First-principles data

NaCl-type gadolinium nitride, +1% biaxial strain in the (110) plane
functional: DFT-PBE
lowest q = 0 optical phonon frequency ν$_{opt}$ (minus sign if imaginary): 73.58 cm^-1

Ni$_{3}$PtSeTe$_{3}$ [P3m1]
functional: SevenNet-0 (machine-learned potential)
formation energy: -0.19 eV/atom

NbWSSe$_{3}$ [P3m1]
functional: GFN1-xTB (tight binding)
elastic constant C$_{33}$: 96.99 GPa
elastic constant C$_{44}$: 2.28 GPa
Poisson's ratio ν$_{H}$ in the Hill approximation: 0.372

Mn3Al [I4/mmm], +2% biaxial strain in the (001) plane
functional: optB86b-vdW
density of states within about 0.2 eV of the Fermi energy: 0.979 states/eV per atom
Fermi velocity averaged over the Fermi surface: 2.440 10⁵ m/s
spin polarisation near the Fermi level: -53.24 %
highest spin moment of any atom: 2.546 μB
ΔE vs. the undeformed cell: 3.106 meV atom⁻¹
average in-plane stress (tensile positive): 1.996 GPa

IrInP [F-43m]
functional: PET-MAD-S 1.6 (machine-learned potential)
elastic constant C$_{11}$: 172.9 GPa
elastic constant C$_{12}$: 126.6 GPa
elastic constant C$_{44}$: -10.78 GPa

ordered CdS$_{0.6}$Se$_{0.4}$ [R3m], +3% biaxial strain in the (0001) plane, other dimensions held
functional: Stillinger-Weber (force field)
ΔE vs. the undeformed cell: 19.97 meV atom⁻¹
average in-plane stress (tensile positive): 3.897 GPa

cubic lead zirconate
functional: LAK
Hill shear modulus: 83.88 GPa
VRH-averaged elastic modulus E: 214.9 GPa
elastic constant C$_{11}$: 307.2 GPa
elastic constant C$_{12}$: 92.03 GPa
elastic constant C$_{44}$: 70.96 GPa
expt.: C11 = 180 GPa (cubic perovskite, single crystal, paraelectric phase, just above Tc, slightly clamped, Brillouin light scattering), C44 = 71.3 GPa (cubic perovskite, single crystal, paraelectric phase, about 151 K above the antiferroelectric transition, Brillouin light scattering)

ordered Hf$_{0.75}$Zr$_{0.25}$O$_{2}$ [Amm2], +1.5% biaxial strain in the (001) plane
functional: DFT-PBE
mean atomic volume: 11.6 A^3/atom

EuFe$_{6}$Co$_{6}$B$_{6}$ [R$\bar{3}$m]
functional: PBE+U
mean atomic volume: 10.3 A^3/atom

AuCu3-type YSn$_{3}$, -3.6% uniaxial strain along [111], other dimensions held
functional: optB88-vdW
Fermi velocity averaged over the Fermi surface: 6.780 10⁵ m/s
ΔE vs. the undeformed cell: 9.412 meV atom⁻¹
uniaxial stress (tension positive): -3.322 GPa

Nb$_{2}$CGe MAX phase
functional: DFT-r2SCAN
remark: without LO-TO splitting
maximum zone-center phonon frequency (no LO-TO splitting): 600 cm^-1

MoSSe, isolated sheet
functional: DFT-PBEsol
remark: doubtful
VBM depth below vacuum: 5.98 eV

HfMoSTe$_{3}$ [P3m1]
functional: rev-vdW-DF2
mean atomic volume: 25.5 A^3/atom

NaGaZr2O6 [P4/mmm]
functional: MACE-MPA-0 (machine-learned potential)
remark: without LO-TO splitting
maximum zone-center phonon frequency (no LO-TO splitting): 709 cm^-1

ordered Si$_{0.5}$Ge$_{0.5}$ [P6$_{3}$/mmc], -2.4% uniaxial strain along [11-20]
functional: Tersoff (force field)
lowest q = 0 optical phonon frequency ν$_{opt}$ (minus sign if imaginary): 76.70 cm^-1

MgAl4GeN6 [Cm]
functional: PET-OMAD-S (machine-learned potential)
Hill shear modulus: 102.8 GPa
VRH-averaged elastic modulus E: 258.6 GPa
Poisson's ratio ν$_{H}$ in the Hill approximation: 0.258
longitudinal acoustic velocity (polycrystalline average): 9.271 km s⁻¹
S-wave velocity of the polycrystalline material: 5.295 km s⁻¹
Debye temperature Θ$_{D}$ from the average sound velocity: 790.0 K

half-Heusler TiPtGe [F-43m]
functional: PET-OMat-S+D3(BJ) (machine-learned potential)
mean atomic volume: 17.4 A^3/atom

ordered Al$_{0.5}$Ga$_{1.5}$O$_{3}$ [R3], +3% biaxial strain in the (0001) plane, other dimensions held
functional: DFT (LDA)
conduction-band effective mass: 0.25 m0

Zn2NBr [Pnma], +1.2% biaxial strain in the (100) plane
functional: DFT-PBE
conduction-band effective mass: 0.21 m0

Cs$_{2}$SnGeI$_{6}$ [P4/m], -1% uniaxial strain along [100]
functional: HSE06@PBE
calculated band gap: 0.65 eV
expt.: Cs2SnGeI6 (alloy, R3m): band gap = 1.5 eV (film, optical absorption)

CdZn$_{3}$S$_{3}$Se [Pm]
functional: HSE06@PBE
calculated band gap: 2.71 eV

Cs$_{2}$ZrF$_{4}$I$_{2}$ [P4/mmm]
functional: DFT-PBE
mean atomic volume: 29.3 A^3/atom

InGa$_{2}$Al$_{2}$P$_{5}$ [R3m], +3% biaxial strain in the (11-20) plane
functional: RPBE
reciprocal of the direction-averaged inverse hole effective mass: 0.310 m0

MgZnSc$_{4}$Se$_{8}$ [F$\bar{4}$3m], -2% biaxial strain in the (001) plane
functional: DFT-PBEsol
conduction-band effective mass: 0.25 m0

MgCr2Te4 [Fd-3m], at 5 GPa
functional: DFT-HSE06
net spin moment: 0.86 Bohr magnetons per atom

V$_{4}$CN$_{3}$ [P3m1], -2.25% uniaxial strain along [11-20], other dimensions held
functional: DFT-PBE
calculated band gap: 0.00 eV

SnSiGe2 [R3m], +2.4% biaxial strain in the (0001) plane, other dimensions held
functional: DFT-PBE
⟨d$_{NN}$⟩: 2.521 Å
minimum distance from Si to its nearest neighbors: 2.431 Å
longest Si–X distance (X = first-shell neighbor): 2.572 Å

Cd3ZnBr8, sheet
functional: RPBE
reciprocal of the direction-averaged inverse hole effective mass: 0.896 m0

PrRh3C2 [P6/mmm]
functional: PET-OMat-S (machine-learned potential)
remark: without LO-TO splitting
maximum zone-center phonon frequency (no LO-TO splitting): 476 cm^-1

CdZn$_{6}$O$_{7}$ [Imm2], +2.4% biaxial strain in the (010) plane
functional: DFT-PBEsol
ΔE vs. the undeformed cell: 8.324 meV atom⁻¹
average in-plane stress (tensile positive): 4.679 GPa

InGaNSb [P3m1]
functional: DFT-PBE
density of states within about 0.2 eV of the Fermi energy: 0.252 states/eV per atom

anatase titanium dioxide [I4$_{1}$/amd], +1% biaxial strain in the (001) plane
functional: GW (G0W0@PBE)
calculated band gap: 3.48 eV
expt.: unstrained TiO2 (I41/amd): band gap = 3.4 eV